Computed values

When hexagonal ScAgGa (P-6m2, hexagonal) is calculated with DFT-HSE06, the elastic Debye temperature is 347.7 K.

When rhombohedral CdIn2GeO6 (R-3, rhombohedral) (on the lattice of CdIn2SnO6) is calculated with M06, the calculated smallest direct gap is 2.505 eV.

We ran DFT-r2SCAN on orthorhombic ordered PbGe0.25Sn0.75 (Amm2, orthorhombic) (-0.8% biaxial strain in the (010) plane) and found that its density of states within about 0.2 eV of the Fermi level is 0.154 states/eV per atom, its energy relative to the unstrained cell is 1.015 meV/atom and its mean in-plane stress, positive in tension is -0.582 GPa.

When monoclinic ordered HfTa0.5Nb0.5Si0.25Ge0.75 (C2, monoclinic) is calculated with DFT-PBEsol (remark: doubtful: it relaxed to a cell whose proportions differ from the given one's by over 8%), the formation energy is -0.67 eV per atom.

We ran PET-OMAD-S+D3(BJ) (machine-learned potential) on 2H-WSe2 (P63/mmc, hexagonal) and found that its mean lattice thermal conductivity at 300 K is 43.45 W/(m K), its lattice thermal conductivity across the c axis at 300 K is 62.53 W/(m K), its lattice thermal conductivity along the c axis at 300 K is 5.290 W/(m K) and its mean lattice thermal conductivity at 300 K with a single isotope of each element is 47.84 W/(m K). As measured, WSe2 (P63/mmc) has a thermal conductivity of 2.45 W/(m K) (along c, 295 K, time-domain thermoreflectance), a thermal conductivity of 40 W/(m K) (in the basal plane, 295 K, time-domain thermoreflectance) and a thermal conductivity of 2 W/(m K) (along c, bulk).

We ran DFT-PBEsol on hexagonal Pt3Pd3Ge2Si (P-6, hexagonal) and found that its elastic constant C33 is 207.0 GPa, its elastic constant C44 is 83.87 GPa, its Poisson's ratio (Hill average) is 0.389, its longitudinal speed of sound in a polycrystal is 4.446 km/s, its transverse speed of sound in a polycrystal is 1.898 km/s and its elastic Debye temperature is 260.0 K.

When In6N5As (P31m) is calculated with SevenNet-0+D3(BJ) (machine-learned potential), the lowest optical phonon at the zone centre (negative if imaginary) is 53.26 cm⁻¹.

When tetragonal BeAu2 (I4/mmm, tetragonal) is calculated with AM05, the volume is 13.9 Å³ per atom.

When rhombohedral ordered ZnS0.8Te0.2 (R3m, rhombohedral) is calculated with TASK, the calculated smallest direct gap is 1.598 eV.

When cubic FeIr7 (Fm-3m, cubic) (at 15 GPa) is calculated with DFT (LDA) (remark: not the ground state), the calculated band gap is 0.00 eV.

We ran rMS-RPBEl on trigonal WHfNbO6 (P312, trigonal) and found that its volume is 11.7 Å³ per atom.

We ran BEEF-vdW on orthorhombic LaInGaAl2 (Cmcm, orthorhombic) and found that its formation energy is -0.32 eV per atom.

When 1T-PdSe2 (P-3m1) (+1% uniaxial strain along [0001]) is calculated with DFT (LDA), the lowest optical phonon at the zone centre (negative if imaginary) is 118.3 cm⁻¹.

When c-Zr3N4 (I-43d, cubic) is calculated with mBEEF, the formation energy is -1.67 eV per atom.

We ran DFT-r2SCAN on orthorhombic ordered In0.5Ga0.5P (Cmmm, orthorhombic) (at 6 GPa) (remark: without LO-TO splitting) and found that its highest zone-center phonon is 416 cm⁻¹. In the lab, In0.5Ga0.5P (alloy, F-43m) at ambient pressure shows a highest zone-centre phonon of 372 cm⁻¹ (infrared transmission).

When monoclinic V2Al3 (C2/m, monoclinic) is calculated with DFT-PBEsol, the formation energy is -0.23 eV per atom.